the chromium vanadium oxide CrVO3 (space group C2, #5) was studied in r²SCAN+U, where its electron density of states mass equals 16 m_e, its effective density of conduction states at 300 K equals 1.5e+21 per cm³, its distance to the next conduction band of its spin equals 0.13 eV, its hole mass equals 7.0 m_e, its hole density of states mass equals 9.2 m_e and its effective density of valence states at 300 K equals 7e+20 per cm³. Within r²SCAN, the mercury vanadium sulfide HgVS2 (space group Pmc21, #26) is found to have a volume of 20 Å³/atom. Within r²SCAN, the Mg-Pt-Al compound Mg2Pt2Al (space group Immm, #71) is found to have an absorption of a small sphere in water (400 to 700 nm) of 21 μm²/μm³ and an absorption of a small sphere in water (700 to 1350 nm) of 8.2 μm²/μm³. Within r²SCAN, the Sr-Au-Al compound SrAu5Al3 (space group Cmcm, #63) is found to have a formation energy of -0.5 eV/atom. the lanthanum copper oxide La3CuO (space group Pnma, #62) was studied in r²SCAN, where its bulk modulus equals 64 GPa. the barium strontium indium oxide BaSr2In6O12 (space group P-6, #174) was studied in r²SCAN, where its field gradient Vzz (Ba) equals 30.1 ×10²¹ V/m², its field gradient's asymmetry (Ba) equals 0.00, its quadrupole coupling size (Ba) equals 172 MHz and its highest NQR line (Ba) equals 85.8 MHz. Within r²SCAN, WC-type ZrS (space group P-6m2) is found to have a sunlight absorbed by an opaque piece of 52 %, a daylight through a 10 nm film of 25 %, a width of hyperbolic range of 0.00 eV and a mean interband ε2 from 800 to 2500 nm of 15. Zr3CS3 (space group P21/m) was studied in r²SCAN, where its states at the Fermi level equals 0.22 per eV per atom. the Sr-Ag-Ga compound Sr3Ag3Ga8 (space group Immm, #71) was studied in r²SCAN, where its reflectance (450 nm) equals 59 %, its reflectance (550 nm) equals 57 %, its reflectance (633 nm) equals 60 % and its reflectance (650 nm) equals 60 %. the Zn-Ga-Al compound ZnGa8Al2 (space group C2/m, #12) was studied in r²SCAN, where its states at the Fermi level per eV per atom of its element (Zn 3d) equals 0.017, its states at the Fermi level per eV per atom of its element (Ga 4s) equals 0.099, its states at the Fermi level per eV per atom of its element (Ga 4p) equals 0.26 and its states at the Fermi level per eV per atom of its element (Al 3p) equals 0.19. Within r²SCAN, Ca10(PO4)6Te (space group P-3, #147) is found to have a volume of 13 Å³/atom. the potassium nickel rhodium sulfide KNiRhS3 (space group P21/m, #11) was studied in r²SCAN shifted to the HSE06 gap, where its refractive index at long wavelengths equals 2.87, its electronic permittivity equals 8.24, its refractive index at 589 nm equals 3.77, its birefringence at long wavelengths equals 0.754, its birefringence at 589 nm equals 1.694 and its onset of direct absorption at 1 per μm equals 2.08 eV. Experiment gives PtGe (Pnma) a volume of 16.08 Å³/atom (diffraction). Within r²SCAN, PtGe (space group P63/mmc) is found to have a volume of 17 Å³/atom. the Sc-Zn-In compound Sc2Zn2In (space group Cmmm, #65) was studied in r²SCAN, where its quadrupole coupling size (Zn) equals 15.2 MHz, its highest NQR line (Zn) equals 4.19 MHz, its field gradient Vzz (In) equals 9.61 ×10²¹ V/m², its field gradient's asymmetry (In) equals 0.64, its quadrupole coupling size (In) equals 179 MHz and its highest NQR line (In) equals 28.9 MHz. Within r²SCAN with spin–orbit coupling, Ba4SbSe2Br (space group I4/mmm, #139) is found to have a valence spin splitting of 0.00 meV, a valence spin splitting coefficient α of 0.00 eV Å, a conduction spin splitting of 0.00 meV and a conduction spin splitting coefficient α of 0.00 eV Å. the Nb-V-Ru compound Nb5VRu2 (space group I4/mmm, #139) was studied in r²SCAN, where its mean Bader basin volume (Nb) equals 15.4 Å³, its mean Bader basin volume (V) equals 12.6 Å³ and its mean Bader basin volume (Ru) equals 19.9 Å³. Within r²SCAN, LaCu2GeN (space group Cmcm) is found to have a volume of 16 Å³/atom. Within r²SCAN, the francium lithium chloride FrLi3Cl4 (space group Cmcm, #63) is found to have an energy above hull of 25 meV/atom, a density of 3.43 g/cm³ and a formation energy with spin-orbit coupling of -2.086 eV/atom. Measurements on Mn3B7O13Cl (Pca21) find a volume of 9.65 Å³/atom (diffraction). Within r²SCAN+U, cubic Mn3B7O13Cl boracite is found to have a volume of 10 Å³/atom. Within r²SCAN, the iridium aluminum boride Ir4Al8B (space group I41/acd, #142) is found to have a states at Fermi level with spin-orbit coupling of 0.32 per eV per atom and a cohesive energy with spin-orbit coupling of 5.47 eV/atom. the gadolinium molybdenum oxide Gd5Mo2O12 (space group P1, #1) was studied in r²SCAN+U, where its hole mass (at 4° from [10−1]) equals 12 m_e and its hole mass (at 16° from the normal to the ac plane) equals 17 m_e. the Mg-In-Bi compound Mg2In6Bi (space group C2/m, #12) was studied in r²SCAN, where its permittivity at 633 nm (ε1) equals -38 and its permittivity at 633 nm (ε2) equals 21. P4ON6 (space group Pnnm, #58) was studied in r²SCAN, where its computed least direct gap slope with log volume equals -6.33 eV and its hydrostatic bulk modulus equals 159 GPa. Within r²SCAN, the Ca-Ga compound CaGa (space group Pnma, #62) is found to have a width of hyperbolic range of 0.00 eV and a mean interband ε2 from 800 to 2500 nm of 26. the Ag-Au-Al compound Ag2AuAl (space group I4/mmm, #139) was studied in r²SCAN, where its states at the Fermi level per eV per atom of its element (Ag 4d) equals 0.047, its states at the Fermi level per eV per atom of its element (Au 5d) equals 0.053 and its states at the Fermi level per eV per atom of its element (Al 3p) equals 0.39. Within r²SCAN, Sr3Al2SbO9 (space group P-3m1) is found to have a states at the Fermi level of 0.23 per eV per atom. Within r²SCAN, the 99Ru Mössbauer spectrum of VRuRh (space group P3m1) is found to have a mean isomer shift against Ru metal of -0.02 mm/s. the Zr-V-Mn compound ZrV4Mn5 (space group P4/mmm, #123) was studied in r²SCAN, where its plasma frequency equals 3.89 eV, its rms Fermi velocity equals 3.47 ×10⁵ m/s, its resistivity times mean free path equals 14.0 ×10⁻¹⁶ Ω m², its lowest plasma frequency equals 1.44 eV, its highest plasma frequency equals 4.66 eV and its resistivity times mean free path along best axis equals 9.94 ×10⁻¹⁶ Ω m². Within r²SCAN, Y6AsP2S3 (space group C2/m, #12) is found to have a plasma frequency of 4.55 eV, a rms Fermi velocity of 7.56 ×10⁵ m/s, a resistivity times mean free path of 18.8 ×10⁻¹⁶ Ω m², a lowest plasma frequency of 4.22 eV, a highest plasma frequency of 4.89 eV and a resistivity times mean free path along best axis of 16.7 ×10⁻¹⁶ Ω m². Within r²SCAN, the Ca-Pd-Ga compound CaPdGa (space group Pbcm, #57) is found to have an interband ε2 (0.5 eV) of 64, an interband ε2 (0.75 eV) of 50, an interband ε2 (1 eV) of 37, an interband ε2 (1.25 eV) of 26, an interband ε2 (1.5 eV) of 22 and an interband ε2 (2 eV) of 16. Within r²SCAN, the La-Ni-Zn compound LaNi2Zn (space group Pmmn, #59) is found to have a mean Bader charge (La) of 1.37 e, a mean Bader charge (Ni) of -0.61 e and a mean Bader charge (Zn) of -0.15 e. the Cs-K-Ag-Bi compound Cs3K2AgBi2 (space group R-3m, #166) was studied in r²SCAN+rVV10 shifted to the HSE06 gap, where its refractive index at long wavelengths equals 2.74, its electronic permittivity equals 7.53, its refractive index at 589 nm equals 3.88, its birefringence at long wavelengths equals 0.399, its birefringence at 589 nm equals 1.071 and its onset of direct absorption at 1 per μm equals 1.51 eV.